With PBEsol, we obtain for a (001)-oriented surface of MoInO₄ (P2₁/c) (3.6 Å thick layer) an electron affinity of 4.5 eV. Calculations on a neutral O monovacancy (V_O) (next to 1 Ge and 2 Pd) in a sheet of Pd₂GeO₆ (27-site supercell) with HISS (remark: doubtful) yield an electron affinity of 6.8 eV. Calculations on the (010) surface of Ca5S4Se (C2/m) (6.0 Å film) with r²SCAN yield an electron affinity of 2.4 eV. Calculations on a (010)-oriented surface of Tl₅BiTe₄ (C2/m) (9.0 Å thick layer) with PBEsol yield an electron affinity of 3.8 eV. Calculations on a (100)-oriented surface of ordered Hg₀.₆Zn₀.₄Te (Imm2) (8.9 Å thick layer) with LDA yield an electron affinity of 4.3 eV. With r²SCAN, we obtain for a (110)-oriented surface of LaSO (Cmce) (10.7 Å thick layer) an electron affinity of 1.6 eV. With r2SCAN+D3(BJ)-ATM, we obtain for a (112̄0)-oriented surface of ZnO (R3m) (4.8 Å thick layer) an electron affinity of 4.1 eV. Measurements on ZnO (P63mc) find an electron affinity of 4.38 eV ((11-20) face). Calculations on the (010) surface of NaLiTe (Pnma) (9.1 Å film) with TASK yield an electron affinity of 0.4 eV.